compound & symmetry & case & functional & remark & result & measured \\
\hline
HfSnGe2O8 & Pmmm & - & AM05 & - & electron band mass 0.28 m_e & - \\
ordered Cs$_{0.25}$K$_{0.75}$H & I4/mmm, No. 139 & under 4.5 GPa & CHGNet 0.3.0 (machine-learned potential) & - & cell volume per atom 20 Å^3/atom & - \\
WSc$_{6}$O$_{12}$ & R-3, No. 148 & - & DFT (PBEsol) & - & cell volume per atom 11 Å^3/atom & volume = 11.66 Å³/atom (diffraction) \\
Rb$_{2}$SiF$_{2}$Cl$_{4}$ & C2/m, No. 12 & - & HSE06 hybrid DFT & - & cell volume per atom 26 Å^3/atom & - \\
ordered Sr$_{0.5}$Ca$_{0.5}$Sc$_{2}$O$_{4}$ & F-43m, No. 216 & - & DFT (PBEsol) & without LO-TO splitting & highest optical phonon frequency at Γ 636 cm^-1 & - \\
CaZn3O4 & R-3m & - & PET-OMat-S (machine-learned potential) & - & second-order elastic constant C$_{44}$ 44.38 GPa; VRH Poisson's ratio 0.358; isotropic aggregate V$_{P}$ 6.019 km s⁻¹; isotropic aggregate V$_{S}$ 2.827 km s⁻¹; Debye temperature derived from elastic moduli 424.9 K & - \\
K$_{2}$TeO$_{3}$ & P321, No. 150 & - & MACE-MPA-0 (machine-learned potential) & - & B$_{0}$ 23 GPa & - \\
Al$_{2}$Cu$_{2}$Ti & I4/mmm, No. 139 & - & PBEsol+DMFT & - & largest long-lived d-shell local moment in the paramagnetic state 0.503 Bohr magnetons; largest instantaneous d-shell magnetic moment 1.710 Bohr magnetons; mass enhancement m*/m 1.496 & - \\
KF$_{2}$ & R-3m, No. 166 & - & r²SCAN+D3(BJ)-ATM & without LO-TO splitting & highest optical phonon frequency at Γ 550 cm^-1 & - \\
SnGe$_{5}$ & Imm2, No. 44 & biaxially strained by +1.5% in the (010) plane & PET-MAD-S 1.6 (machine-learned potential) & - & cell volume per atom 25 Å^3/atom & - \\
CuAg$_{2}$Co$_{3}$ & C2/m, No. 12 & - & BEEF-vdW & - & ΔH$_{f}$ 0.3 eV/atom & - \\
SrO$_{2}$ & C2/c, No. 15 & - & HSE06 hybrid DFT & - & computed smallest valence-to-conduction band gap at the same k-point 5.356 eV & - \\
ordered Sc$_{0.25}$In$_{0.5}$Ga$_{0.25}$N & C2/m, No. 12 & +3% biaxial (010) strain at constant perpendicular cell length & DFT (PBEsol) & doubtful & direction-averaged optical dielectric constant 10.85; static refractive index n(0) averaged over directions 3.293 & - \\
Au$_{4}$ZrMg$_{3}$ & Im-3m, No. 229 & in the Mg$_{3}$ZrIr$_{4}$ lattice & r2SCAN meta-GGA & - & density of states N(E) averaged over approximately E$_{F}$ ± 0.2 eV 0.473 states/eV per atom & - \\
Hf2SnGeO8 & C222 & - & HSE06 hybrid DFT & doubtful: it includes the strain energy of another functional's geometry & alloy formation enthalpy from the I-4m2 parent compounds HfSnO$_{4}$ and HfGeO$_{4}$ 6.602 meV atom⁻¹ & - \\
NbLuS₄ & C2/c & - & r2SCAN meta-GGA & - & harmonic mean of the directional hole effective masses 0.435 m_e; frequency of the highest optical mode at Γ in the computed cell 437.1 cm^-1 & - \\
Hf$_{4}$CO$_{3}$ & Pm-3m, No. 221 & - & HSE06 hybrid DFT & - & computed band gap E$_{g}$ 0.0 eV & - \\
Sn2GeSi & R3m & -1.5% biaxial strain in the (0001) plane & GFN1-xTB (tight binding) & - & ΔE vs. the undeformed cell 4.149 meV atom⁻¹; avg. in-plane stress (+ = tension) -1.605 GPa & - \\
Cu$_{2}$WTa & Pm, No. 6 & - & EAM (force field) & - & cell volume per atom 15 Å^3/atom & - \\
Mg2CdHgZnSe5 & Cm & - & SevenNet-l3i5 (machine-learned potential) & - & lowest Γ-point phonon frequency excluding acoustic modes (imaginary reported as negative) 30.41 cm^-1 & - \\
ordered Cd$_{0.5}$Hg$_{0.5}$Se$_{0.5}$Te$_{0.5}$ & Pm, No. 6 & - & WC & - & B$_{0}$ 49 GPa & - \\
NaTi2BiO6 & R3 & - & r2SCAN meta-GGA & - & cell volume per atom 12 Å^3/atom & - \\
Ga$_{3}$N$_{2}$As & P6$_{3}$mc, No. 186 & - & DFT (PBEsol) & - & ΔH$_{f}$ -0.2 eV/atom & - \\
ordered VNi$_{2}$Al$_{0.5}$Ga$_{2.5}$ & I4/mmm, No. 139 & - & DFT (PBEsol) & - & cell volume per atom 12 Å^3/atom & - \\
PdPtAl$_{2}$ & P4/mmm, No. 123 & - & TM & - & ΔH$_{f}$ -0.9 eV/atom & - \\
Bi$_{2}$O$_{2}$Se & I4/mmm, No. 139 & biaxially strained by +3% in the (100) plane & HISS & without LO-TO splitting & highest optical phonon frequency at Γ 438 cm^-1 & - \\
InSb & - & - & r2SCAN meta-GGA & without LO-TO splitting & highest optical phonon frequency at Γ 174 cm^-1 & highest zone-centre phonon = 184.8 cm⁻¹ \\
ordered Sn$_{0.5}$Ge$_{1.5}$C & P3m1, No. 156 & under 5 GPa & DFT (PBEsol) & - & density of states N(E) averaged over approximately E$_{F}$ ± 0.2 eV 0.182 states/eV per atom & - \\
Al$_{2}$YScN$_{4}$ & P2/m, No. 10 & - & DFT (PBEsol) & - & cell volume per atom 11 Å^3/atom & - \\
Ac$_{2}$SeSCl$_{2}$ & P-4m2, No. 115 & - & r2SCAN meta-GGA & - & cell volume per atom 30 Å^3/atom & - \\
Zr$_{2}$ScKO$_{6}$ & Imm2, No. 44 & - & HSE06 hybrid DFT & - & computed smallest valence-to-conduction band gap at the same k-point 5.420 eV; harmonic mean of the directional hole effective masses 1.202 m_e & - \\
YNa$_{2}$CsCl$_{6}$ & R3, No. 146 & - & DFT (PBEsol) & - & ρ$_{calc}$ 2.738 g/cm³; avg. NN distance r$_{NN}$ 2.731 Å; lattice constant a 7.161 Å; c 19.69 Å; mean Cs-site bond distance (CN = 6) 3.462 Å & - \\